Computed values

* K₃TaSeTe₃ (R3m): HSE06 lattice constant a 12.29 Å, lattice constant c 7.102 Å
* Hg2SnSiP4 (Ama2): r²SCAN lattice constant a 8.191 Å, lattice constant b 8.164 Å, lattice constant c 11.19 Å, density 5.966 g/cm³, mean distance to the nearest neighbour 2.346 Å, mean distance from Hg to its 4 nearest neighbours 2.554 Å
* Ag₇Al (P4/mmm), point defect Zn_Al, 1 of 4 replaced: r²SCAN lattice constant a 4.084 Å, lattice constant c 8.124 Å, mean distance from the doped site to its 12 nearest neighbours 2.864 Å, change in volume per atom -0.179 %
* r-TiAl₂, point defect Li_Ti, 1 of 8 replaced: r²SCAN lattice constant a 3.948 Å, lattice constant c 24.21 Å, mean distance from the doped site to its 12 nearest neighbours 2.822 Å, change in volume per atom 0.098 %
* Cs₂MoO₂S₂ (C2/c): HSE06 lattice constant a 12.34 Å, lattice constant b 7.705 Å, lattice constant c 10.68 Å, density 3.573 g/cm³, mean distance to the nearest neighbour 2.268 Å, β of the conventional cell 123.0 °
* KNaMg₂P₂ (P4mm): r²SCAN lattice constant a 4.383 Å, lattice constant c 7.275 Å
* Au₂Cu₃ (P4/m), point defect Ni_Au, 1 of 12 replaced: r²SCAN lattice constant a 6.104 Å, lattice constant c 3.681 Å, mean distance from the doped site to its 12 nearest neighbours 2.626 Å, change in volume per atom -1.783 %
* SrZn₂F₆ (P-31m): PBEsol lattice constant a 5.323 Å, lattice constant c 5.193 Å, density 4.330 g/cm³, mean distance to the nearest neighbour 2.081 Å, mean distance from Zn to its 6 nearest neighbours 2.037 Å
* Heusler ScPd₂Pb: r²SCAN lattice constant a 6.647 Å, density 10.51 g/cm³, mean distance to the nearest neighbour 2.878 Å, shortest distance between two atoms 2.878 Å; vs measured: a = 6.63 Å (powder X-ray diffraction)
* rock-salt ScS (Fm-3m), B substituting for S, 12.5% B: r²SCAN lattice constant a 5.189 Å, mean distance from the doped site to its 6 nearest neighbours 2.401 Å, change in volume per atom -1.101 %
* β-CuCNS (P6₃mc), point defect Bi_S, 1 of 8 replaced: r²SCAN lattice constant a 3.860 Å, lattice constant c 11.01 Å, mean distance from the doped site to its nearest neighbour 2.221 Å, change in volume per atom 4.699 %
* RbKC₂ (Pnma): HSE06 lattice constant a 7.904 Å, lattice constant b 5.756 Å, lattice constant c 9.020 Å; vs measured: a = 8.086, b = 5.218, c = 9.584 Å (298 K, laboratory powder X-ray diffraction, on the paper's own axes)
* PtCu2Zn3 (P-3m1), Mg substituting for Zn (next to 7 Cu, 1 Pt and 6 Zn), 1 in 18: r²SCAN lattice constant a 4.230 Å, lattice constant c 10.30 Å, mean distance from the doped site to its 14 nearest neighbours 2.766 Å, change in volume per atom 0.806 %
* Ba₃Pt₄Sn₄ (I-43m): PBEsol lattice constant a 8.378 Å
* SrTa₄O₁₁ (P6₃22), point defect Ir_Ta (site 2 of 2), 1 of 8 replaced: r²SCAN lattice constant a 6.281 Å, lattice constant c 12.29 Å, mean distance from the doped site to its 6 nearest neighbours 1.970 Å, change in volume per atom -0.910 %
* InGa2P2As (Pmm2): r²SCAN lattice constant a 3.998 Å, lattice constant b 4.006 Å, lattice constant c 17.09 Å
* BaCaMg (I4mm), point defect Zn_Mg, 1 of 9 replaced: r²SCAN lattice constant a 4.145 Å, lattice constant c 14.50 Å, mean distance from the doped site to its 12 nearest neighbours 3.718 Å, change in volume per atom -1.636 %
* MgNi₂AsO₆ (R3), point defect Ag_Ni (site 2 of 2), 1 of 8 replaced: r²SCAN lattice constant a 4.982 Å, lattice constant c 13.55 Å, mean distance from the doped site to its 6 nearest neighbours 2.134 Å, change in volume per atom 2.386 %
* Sc₃Zr₃FeBi₂ (P-62m), point defect W_Zr, 11.1% W doping: r²SCAN lattice constant a 7.809 Å, lattice constant c 3.845 Å, change in volume per atom -0.684 %
* InGa₂Sb₃ (C2), point defect Mg_In, 1 of 6 replaced: PBEsol lattice constant a 7.840 Å, lattice constant b 9.395 Å, lattice constant c 7.824 Å, mean distance from the doped site to its 10 nearest neighbours 3.242 Å, change in volume per atom -0.485 %
* CdZnO2 (P2): r²SCAN lattice constant a 4.907 Å, lattice constant b 4.851 Å, lattice constant c 7.455 Å
* Ti₅Mo₃N₄ (Pmm2): r²SCAN lattice constant a 4.150 Å, lattice constant b 4.272 Å, lattice constant c 8.288 Å
* tetragonal silicon(IV) sulfide, point defect Sb_Si, 1 of 8 replaced: r²SCAN lattice constant a 5.641 Å, lattice constant c 8.859 Å, mean distance from the doped site to its 4 nearest neighbours 2.501 Å, change in volume per atom 5.064 %
* HfFe₄Al (F-43m): r²SCAN lattice constant a 6.843 Å
* LiNbO3-type magnesium titanium trioxide (R3c), point defect Ir_Ti, 7.14% Ir doping: HSE06 lattice constant a 5.063 Å, lattice constant c 13.70 Å, mean distance from the doped site to its 3 nearest neighbours 1.978 Å, change in volume per atom 0.112 %
* copper(II) tantalate (Immm), point defect Li_Cu (site 2 of 2), 1 of 4 replaced: r²SCAN lattice constant a 7.429 Å, lattice constant b 7.550 Å, lattice constant c 7.563 Å, mean distance from the doped site to its 4 nearest neighbours 2.057 Å, change in volume per atom -0.281 %
* Y₂CdGe₂ (P4/mbm): r²SCAN lattice constant a 7.307 Å, lattice constant c 4.189 Å
* Ti₃Co₂Pd₂As₄ (Pm): r²SCAN lattice constant a 6.265 Å, lattice constant b 3.776 Å, lattice constant c 7.178 Å
* MgLaCu2Si2 (C2/m): r²SCAN lattice constant a 7.179 Å, lattice constant b 4.144 Å, lattice constant c 7.162 Å
* BaPtBiO6 (P312), N substituting for O, 1 in 18: r²SCAN lattice constant a 5.473 Å, lattice constant c 5.763 Å, mean distance from the doped site to its 2 nearest neighbours 2.058 Å, change in volume per atom 0.427 %
* Ir₃Fe (P4/mmm), iridium-site bismuth (site 2 of 2), 1 in 24: PBEsol lattice constant a 3.803 Å, lattice constant c 3.780 Å, mean distance from the doped site to its 12 nearest neighbours 2.773 Å, change in volume per atom 2.280 %
* YScIr (P-62m): r²SCAN lattice constant a 7.085 Å, lattice constant c 4.507 Å, density 8.290 g/cm³, mean distance to the nearest neighbour 2.790 Å, shortest distance between two atoms 2.686 Å